DFT results

zircon-type LuPO4 in I41/amd by r2SCAN+rVV10 => modulus of rigidity (G) 77 GPa, E 200 GPa [lab value: shear modulus 73.3 GPa (Hill average of elastic constants measured by Brillouin scattering), Young's modulus 192.1 GPa (Hill average of elastic constants measured by Brillouin scattering)]
Mg3BiSb in P3m1 by r2SCAN+rVV10 => modulus of rigidity (G) 19 GPa, E 51 GPa
RbFe2As2 in I4/mmm by r2SCAN => modulus of rigidity (G) 24 GPa, E 59 GPa
KNa$_{2}$CrO$_{4}$ in I$\bar{4}$2m, no. 121 by r2SCAN+U => modulus of rigidity (G) 20 GPa, E 52 GPa
Mn2SiO4 in Pnma by r2SCAN => modulus of rigidity (G) 51 GPa, E 135 GPa [lab value: shear modulus 54.6 GPa (olivine, single crystal, 298 K, Hill average of single-crystal constants, resonance)]
CaTm2Te4 in P2/m by r2SCAN+rVV10 => modulus of rigidity (G) 26 GPa, E 63 GPa
Ra$_{2}$IrO$_{5}$ in Pnma, no. 62 by r2SCAN+rVV10 => modulus of rigidity (G) 49 GPa, E 124 GPa
kesterite-type Cu$_{2}$ZnSiS$_{4}$ by r2SCAN => modulus of rigidity (G) 39 GPa, E 101 GPa
Pd2Te in Pnma by r2SCAN => modulus of rigidity (G) 16 GPa, E 47 GPa
Ta$_{4}$GaB in P4/mcc, no. 124 by r2SCAN => modulus of rigidity (G) 146 GPa, E 360 GPa
Na$_{32}$Mn$_{7}$HfO$_{32}$ in P1, no. 1 by r2SCAN+U => modulus of rigidity (G) 28 GPa, E 72 GPa
Nb$_{3}$W$_{5}$ in R3m, no. 160 by r2SCAN => modulus of rigidity (G) 103 GPa, E 273 GPa
SrZr$_{3}$O in Cmcm, no. 63 by r2SCAN => modulus of rigidity (G) 33 GPa, E 85 GPa
Rb$_{2}$Pb$_{2}$Se$_{3}$ in C2/c, no. 15 by r2SCAN => modulus of rigidity (G) 8 GPa, E 21 GPa
Ti$_{2}$Si in I4/mcm, no. 140 by PBEsol => modulus of rigidity (G) 105 GPa, E 256 GPa
PrRhIn$_{2}$ in Cmcm, no. 63 by r2SCAN => modulus of rigidity (G) 29 GPa, E 79 GPa
LaGaSn in Cmcm by r2SCAN+rVV10 => modulus of rigidity (G) 18 GPa, E 48 GPa
CoNiSi4 in R-3m by r2SCAN => modulus of rigidity (G) 89 GPa, E 230 GPa
Gd$_{2}$MgIr$_{2}$ in Immm, no. 71 by r2SCAN => modulus of rigidity (G) 34 GPa, E 93 GPa
W2B3 in Imm2 by r2SCAN => modulus of rigidity (G) 242 GPa, E 587 GPa
La$_{4}$ZnSe$_{3}$ in I4/mmm, no. 139 by r2SCAN+rVV10 => modulus of rigidity (G) 35 GPa, E 90 GPa
Li$_{3}$W$_{4}$O$_{4}$(PO$_{4}$)$_{5}$ in Cc, no. 9 by r2SCAN+U => modulus of rigidity (G) 39 GPa, E 98 GPa
GdRh$_{3}$ in Pm$\bar{3}$m, no. 221 by r2SCAN => modulus of rigidity (G) 76 GPa, E 198 GPa
MnNi$_{5}$ in Cmmm, no. 65 by r2SCAN => modulus of rigidity (G) 100 GPa, E 256 GPa
Ni$_{13}$ZnGe$_{8}$ in P3$_{1}$21, no. 152 by r2SCAN => modulus of rigidity (G) 65 GPa, E 173 GPa
HfTi$_{2}$C$_{3}$ in P$\bar{3}$m1, no. 164 by r2SCAN => modulus of rigidity (G) 189 GPa, E 453 GPa
Bi$_{8}$NiAl$_{7}$(BO$_{3}$)$_{16}$ in C2, no. 5 by r2SCAN => modulus of rigidity (G) 20 GPa, E 48 GPa
rocksalt TmP by r2SCAN => modulus of rigidity (G) 71 GPa, E 170 GPa
CdSnBi$_{2}$ in I$\bar{4}$2d, no. 122 by r2SCAN+rVV10 => modulus of rigidity (G) 14 GPa, E 36 GPa
BiCd$_{2}$AlO$_{6}$ in P2$_{1}$/c, no. 14 by r2SCAN+rVV10 => modulus of rigidity (G) 84 GPa, E 217 GPa
Mg$_{3}$MoO$_{6}$ in R$\bar{3}$, no. 148 by r2SCAN => modulus of rigidity (G) 72 GPa, E 185 GPa
Y3BiO7 in Cmcm by r2SCAN => modulus of rigidity (G) 83 GPa, E 212 GPa